Calculated properties

Task: estimate the HSE result for UCuGa in P6₃/mmc.
Answer: calculated band gap 0.00 eV

Task: estimate the HSE result for Au₂Ag₂Sn in C2/c.
Answer: calculated band gap 0.00 eV

Q: What does r²SCAN give for the (100) facet of Ti₄NiBi₂ in I4/mcm (10.5 Å thick layer)?
A: The calculated band gap is 0.00 eV.

Task: estimate the LDA result for the (010) facet of PbCd₃S₄ in Cm (8.4 Å thick layer).
Answer: calculated band gap 1.40 eV

Q: What does HSE give for the (110) facet of Ti₃Zn₂Ga in P4/mmm (4.0 Å thick layer)?
A: The calculated band gap is 0.00 eV.

Task: estimate the HISS result for the (110) surface of ZrAg2In in Fm-3m (9.5 Å film).
Answer: calculated band gap 0.00 eV

Task: estimate the TM result for BaMgAg in Pnma.
Answer: calculated band gap 0.00 eV

Task: estimate the r²SCANh result for Cd₄TeS₂Se in Cm.
Answer: calculated band gap 1.38 eV

Task: estimate the r²SCAN result for TiCo₂P₂ in I4/mmm.
Answer: calculated band gap 0.00 eV

Task: estimate the HSE result for FeSeS in P213.
Answer: calculated band gap 2.35 eV

Task: estimate the GGA-PBEsol result for the (100) facet of Rb₂NiSb₂ in Cmcm (11.0 Å thick layer).
Answer: calculated band gap 0.00 eV

Experimentally, bulk FeIn2S4 (alloy, Fd-3m) has a band gap of 1.38 eV (300 K, optical transmission).
Q: What does HSE give for the (101) facet of iron indium sulfide in I-42m (14.8 Å thick layer) (remark: doubtful)?
A: The calculated band gap is 1.43 eV.

Task: estimate the HSE result for the (110) facet of Ta₄W₃Mo₄ in C2/m (4.4 Å thick layer).
Answer: calculated band gap 0.00 eV

Q: What does PBEsol+U+SOC give for NdH2O2Cl in P21/m?
A: The calculated band gap is 3.99 eV.

Q: What does HISS+SOC give for the (001) surface of Li3Ba2NbN4 in C2/c (19.1 Å film)?
A: The calculated band gap is 2.69 eV.

Task: estimate the r²SCAN result for IrNi₃Cu₂ in P-3m1.
Answer: calculated band gap 0.00 eV

Q: What does HSE give for the (110) surface of TaMoNiAl in F-43m (6.5 Å film)?
A: The calculated band gap is 0.00 eV.

Q: What does r²SCAN+D3(BJ)-ATM give for the (001) surface of NbRuP in Pnma (14.3 Å film)?
A: The calculated band gap is 0.00 eV.

Task: estimate the HISS result for the (110) facet of V₃Au₂ in I4/mmm (8.6 Å thick layer).
Answer: calculated band gap 0.00 eV

Task: estimate the HSE result for RbICl in P-1.
Answer: calculated band gap 3.00 eV

Task: estimate the GGA-PBEsol result for MgZnGeSiO6 in Cc.
Answer: calculated band gap 3.16 eV

Measurements on HfS2 (P-3m1) find a band gap of 1.9 eV.
Task: estimate the r²SCAN result for hafnium disulfide in Fd-3m.
Answer: calculated band gap 0.94 eV

Q: What does HISS give for the (010) facet of MgBe₂Te₃ in Cc (6.3 Å thick layer)?
A: The calculated band gap is 2.74 eV.

Q: What does HSE give for the (11-20) facet of Mg₃Pd in P6₃/mmc (11.5 Å thick layer)?
A: The calculated band gap is 0.00 eV.

Q: What does HSE give for the (100) facet of CdHg₂Zn₂Se₅ in Imm2 (4.2 Å thick layer)?
A: The calculated band gap is 2.20 eV.

Task: estimate the HISS result for the (100) surface of TiRhPtZn in I-4m2 (4.0 Å film).
Answer: calculated band gap 0.00 eV

Task: estimate the HSE result for AuCu₄ in I4/mmm.
Answer: calculated band gap 0.00 eV

Measurements on TiFe2Si (full Heusler L2_1, Fm-3m) find a band gap of 0.4 eV (film, 300 K, optical absorption).
Q: What does GGA-PBEsol give for the (110) facet of full-Heusler TiFe₂Si (4.0 Å thick layer)?
A: The calculated band gap is 0.00 eV.

Task: estimate the HSE12s+SOC result for Ca₂Ni in P-1.
Answer: calculated band gap 0.00 eV

Q: What does GGA-PBEsol give for RbHS in Cmcm?
A: The calculated band gap is 2.94 eV.

Task: estimate the LDA result for the (110) facet of TlCuHfS₃ in Cmcm (3.5 Å thick layer) (remark: doubtful: the gap is so narrow that the bands may be crossed or inverted).
Answer: calculated band gap 0.05 eV

Task: estimate the r²SCAN+D4 result for the (110) surface of AgCu in P4/mmm (4.1 Å film).
Answer: calculated band gap 0.00 eV